DFT results

Q: What does HSEsol give for C15 Laves phase TaV2?
A: The calculated electronic band gap is 0.00 eV.
Measurements on it find a band gap of 0 eV (C-15, a metal, no gap).

Q: What does PET-OMat-S (machine-learned potential) give for Hf2Co2Au (P4/mbm) (remark: without LO-TO splitting)?
A: The ω_max(Γ) is 232 cm-1.

Task: estimate the HSEsol result for Pt5Cu (P-62m) (+5.4% [0001]/[1-100] shear strain).
Answer: calculated electronic band gap 0.00 eV

Q: What does LDA give for AsSeCl (P21/m)?
A: The mean atomic volume is 22.7 Å3/atom.

Q: What does r2SCAN-L give for LaIrAl6 (P4/mmm)?
A: The mean atomic volume is 19.2 Å3/atom.

Task: estimate the PBEsol result for CoTi2Te4 (C2/m).
Answer: heat of formation -0.58 eV per atom

Task: estimate the r2SCAN+SOC result for ZrFe2Ge (Fm-3m) (remark: doubtful).
Answer: conduction-band effective mass 1.08 m₀

Task: estimate the PBEsol result for CdHg3Mg4S2Se6 (Cm) (+2% uniaxial strain along [010]).
Answer: mean atomic volume 26.7 Å3/atom

Task: estimate the rev-vdW-DF2 result for selenium monosulfide (SeS) (C2).
Answer: mean atomic volume 26.5 Å3/atom

Q: What does MACE-MPA-0 (machine-learned potential) give for iron (Fe) (Fm-3m)?
A: The longitudinal sound velocity vl (polycrystalline) is 4.271 km/s, the transverse acoustic velocity vT in polycrystalline form is 2.897 km/s and the elastic-constant Debye temperature TD is 432.5 K.
Experiment gives Fe (Im-3m) a longitudinal speed of sound of 5920 m/s (acoustic wave velocities). Experiment gives Fe (phase not stated) a transverse speed of sound of 3240 m/s (Armco iron (commercially pure)) and a Debye temperature of 453 K (32 to 95 K, calorimetric, heat capacity Debye fit).

Task: estimate the PBEsol result for LaBiAl2O6 (P-3m1).
Answer: mean atomic volume 13.1 Å3/atom

Q: What does PET-OMat-S (machine-learned potential) give for NbNi4 (R-3m)?
A: The C44 is 70.62 GPa, the isotropic Poisson ratio (VRH) is 0.366, the longitudinal sound velocity vl (polycrystalline) is 5.309 km/s, the transverse acoustic velocity vT in polycrystalline form is 2.437 km/s and the elastic-constant Debye temperature TD is 352.3 K.

Q: What does HSE12+SOC give for carbon disulphide (CS2) (P42/mnm) (pressure: 3 GPa)?
A: The calculated electronic band gap is 3.15 eV.

Q: What does SOGGA give for Ta2SnSe4 (Imm2)?
A: The mean atomic volume is 22.5 Å3/atom.

Task: estimate the PBEsol result for YTi4Mn5 (P4/mmm).
Answer: heat of formation -0.10 eV per atom

Task: estimate the HSE06+D3(BJ) result for C4H6Cl10Si4 (P-1) (at 8 GPa).
Answer: mean atomic volume 13.8 Å3/atom
As measured, C4H6Cl10Si4 (P-1) at ambient pressure has a volume of 18.94 Å³/atom (293 K, diffraction).

Task: estimate the revPBE0 result for ScAgHfS4 (Imma) (in the ScAgHfSe4 lattice).
Answer: calculated smallest valence-to-conduction band gap at the same k-point 2.707 eV

Q: What does r2SCAN give for ruthenium(IV) oxide (RuO2) (Pa-3)?
A: The mean atomic volume is 9.5 Å3/atom.
When RuO2 (P42/mnm) is measured, the volume is 10.46 Å³/atom (diffraction).

Task: estimate the HISS result for SrRh2SiGe (P4/nmm) (remark: doubtful).
Answer: DOS within ~0.2 eV of EF 0.370 states/eV per atom

Task: estimate the PBE0-1/3 result for yttrium trifluoride (YF3) (P63/mmc) (in the PuF3 lattice).
Answer: calculated electronic band gap 11.13 eV

Task: estimate the vdW-DF-cx result for γ''-NbNi3 (I4/mmm).
Answer: DOS within ~0.2 eV of EF 0.427 states/eV per atom and mean Fermi speed 3.974 10⁵ m/s

Q: What does HSE06 give for BaSrZrMnO6 (F-43m) (spins parallel)?
A: The calculated electronic band gap is 3.30 eV.

Q: What does LDA give for C12H16Cl2AgN4O8 (P-1)?
A: The DOS within ~0.4 eV of EF is 0.066 states/eV per atom.

Task: estimate the PET-MAD-S 1.6 (machine-learned potential) result for Ge6SSe3Te2 (P3m1) ((0001)-plane biaxial strain: +2%).
Answer: mean atomic volume 24.9 Å3/atom